* CsTh6Al7Ge2Si9 (Amm2): DFT (r2SCAN) average volume per atom 21.9 Å3/atom
* Mn₂Al₃Si (#5): DFT (r2SCAN) average volume per atom 13.3 Å3/atom
* Lu₂Ru₂Sn (#15): DFT (r2SCAN) average volume per atom 20.5 Å3/atom
* W₈Ir₂PtC₇ (#187): DFT (r2SCAN) average volume per atom 11.5 Å3/atom
* La₃Nb₃O₁₁ (#48): DFT (r2SCAN) average volume per atom 13.1 Å3/atom
* Zr3Ni3Sb4 (I-43d): DFT (r2SCAN) average volume per atom 18.8 Å3/atom [experiment: volume 18.60 Å³/atom (295 K, diffraction)]
* SrCa₁₅YCu₃₁O₆₄ (#1): r2SCAN+U average volume per atom 11.1 Å3/atom
* NbVO₄ (#65): DFT (r2SCAN) average volume per atom 11.0 Å3/atom
* LiSr₂Zn₂GaN₄ (#8): DFT (r2SCAN) average volume per atom 13.2 Å3/atom
* Sr7LaCu4V4O24 (P-43m): DFT (r2SCAN) average volume per atom 11.4 Å3/atom
* Co8Ga (I4/mmm): DFT (r2SCAN) average volume per atom 11.1 Å3/atom
* Cu3Au-type Ni₃Sn: DFT (r2SCAN) average volume per atom 12.5 Å3/atom [experiment: volume 13.03 Å³/atom (diffraction)]